LDA predicts that PbSi₂Ge₃ in #44 (on the lattice of SnSi2Ge3) has a calculated bandgap of 0.00 eV.

WC predicts that ordered Mg₀.₅Hg₀.₅S₀.₂₅Se₀.₇₅ in #156 (-2% biaxial strain in the (10-10) plane) has a calculated bandgap of 0.00 eV.

DSH predicts that ordered Hf₀.₅Zr₀.₅S₁.₅Se₀.₅ in #6 (+2% uniaxial strain along [001]) has a calculated bandgap of 1.80 eV.

As measured, unstrained CaO (rocksalt, Fm-3m) has a band gap of 6.9 eV. MS2 gives rock-salt CaO in Fm-3m (+3% shear strain between [110] and [001]) a calculated bandgap of 3.99 eV.

HSE06 predicts that Mn2FePb in F-43m (remark: not the ground state) has a calculated bandgap of 0.00 eV.

HSEsol gives Sc₃Sb₂Se in #71 a calculated bandgap of 0.00 eV.

SG4 gives Ga₂InP₃ in #156 (-0.8% biaxial strain in the (0001) plane) a calculated bandgap of 1.03 eV.

HSE06 predicts that Zr2AuZn in Pmm2 has a calculated bandgap of 0.00 eV.

GGA-PBEsol gives GeSi₈C in #160 (on the lattice of SnSi8C) a calculated bandgap of 0.00 eV.

r²SCAN+rVV10 gives LuTaO₄ (lutetium tantalate) in #13 (+2.4% uniaxial strain along [010]) (remark: doubtful: the k-points may have missed a band edge, or a crossing of bands) a calculated bandgap of 4.94 eV.

HSE06 predicts that ordered Zr₀.₇₅Hf₀.₂₅Al₂ in #156 has a calculated bandgap of 0.00 eV.

HSE06 predicts that MoHf₂VC₄ in #47 has a calculated bandgap of 0.00 eV.

r²SCAN+rVV10 gives NiRhIrHf in #47 a calculated bandgap of 0.00 eV.

HSE06 gives Al₅CoRu₄ in #123 a calculated bandgap of 0.00 eV.

LDA predicts that ordered MgPbS₀.₅Se₁.₅ in #156 (on the lattice of Mg2Hg2SSe3) has a calculated bandgap of 0.40 eV.

In experiments on unstrained CdAs2 (I4122), the band gap is 1.0 eV (298 K). r²SCAN predicts that CdAs₂ (cadmium diarsenide) in #98 (-2.4% uniaxial strain along [110], other dimensions held) has a calculated bandgap of 0.57 eV.

When FeAl (Pm-3m) is measured, the band gap is 0 eV (metallic, no gap). HSE06 gives FeAl in Cmcm a calculated bandgap of 0.00 eV.

Experiment gives In0.25Ga0.75N (alloy, P63mc) a band gap of 2.55 eV (film, 105 nm, 295 K, optical transmission). HSE06 gives ordered In₀.₂₅Ga₀.₇₅N in #25 (at 16 GPa) a calculated bandgap of 2.48 eV.

In experiments on unstrained MgTiO3 (geikielite, R-3), the band gap is 3.7 eV. HSE06 gives LiNbO3-type MgTiO3 in R3c (+1% uniaxial strain along [11-20]) a calculated bandgap of 5.09 eV.

optB88-vdW predicts that In₂C₃N₆ in #12 (-3% uniaxial strain along [100]) has a calculated bandgap of 1.35 eV.

SCAN+rVV10 predicts that CaNaRb₂F₆ in #225 (at 12 GPa) (remark: doubtful: a missing or small moment may come from starting with too little spin, or none) has a calculated bandgap of 0.00 eV.

WC gives TiVSiC₃ in #156 a calculated bandgap of 0.00 eV.

r²SCAN predicts that In₄Ag₂Ni in #166 has a calculated bandgap of 0.00 eV.

r²SCAN+D3(BJ) gives ordered Mg₀.₅Cd₀.₅SiAs₂ in #82 a calculated bandgap of 1.57 eV.

HSE06 predicts that GaIn₂Y₆P₃ in #12 (-0.5% biaxial strain in the (010) plane) has a calculated bandgap of 0.00 eV.

As measured, In0.5Ga0.5N (alloy, wurtzite, P63mc) has a band gap of 1.75 eV (film, 295 K, optical absorption). HSE06 gives ordered In₀.₅Ga₀.₅N in #122 (-1% biaxial strain in the (001) plane) a calculated bandgap of 1.56 eV.

HSE06 gives ZrNbCGe in #187 a calculated bandgap of 0.00 eV.

HSE06 predicts that BeCdSSe in #156 has a calculated bandgap of 1.84 eV.

optB86b-vdW gives WCoGe in P63mc a calculated bandgap of 0.00 eV.

r²SCAN predicts that Co₂LuGe₂ in #139 (-1.5% uniaxial strain along [001]) has a calculated bandgap of 0.00 eV.

In the lab, ZnTe (F-43m) shows a band gap of 2.3 eV (bulk). OFR2 gives ZnTe (zinc telluride) in #216 a calculated bandgap of 1.56 eV.

LDA gives Ca₄O₃ in #215 a calculated bandgap of 0.62 eV.